DFT results

| Compound | Symmetry | Case | measured | Theory | Theoretical band gap E_g [eV] |
|---|---|---|---|---|---|
| AlBiS₃ | R3c | pressurized to 0.5 GPa | - | hybrid DFT (HSE06) | 2.03 |
| LiAu2 | P-3m1 | +3.6% biaxial strain in the (0001) plane | - | DFT (PBE) | 0.00 |
| AlIn₅N₆ | P3m1 | - | - | DFT (r2SCAN) | 0.30 |
| corundum-type Mg₄O₉Ta₂ | - | -1.2% (112̄0) biaxial strain | - | optB88-vdW | 4.26 |
| Al₂Ga₂InP₆Y | Cm | -1.6% (010) biaxial strain | - | DFT (PBE) | 1.30 |
| Hf2ZrTiN4 | Cmmm | +1.8% shear strain between [001] and [010] | - | WC | 0.00 |
| rock-salt CaTe | Fm-3m | +1% uniaxial strain along [001] | unstrained CaTe (Fm-3m): optical gap = 4.1 eV | HSE06@PBE | 2.35 |
| Mg₃P₄Y₂ | P4̄3m | - | - | HSE06@PBE | 2.13 |
| MgI2 | R-3m | - | - | PBE+D4 | 3.25 |
| ordered In₀.₇₅Al₀.₂₅As | Pmmm | - | - | rSCAN | 0.00 |
| Ni3Hg2Ga | P4/mmm | -0.75% uniaxial strain along [110] | - | DFT (LDA) | 0.00 |
| rock-salt rubidium hydride | - | - | band gap = 4.91 eV (powder, optical transmission) | HSE03 | 3.63 |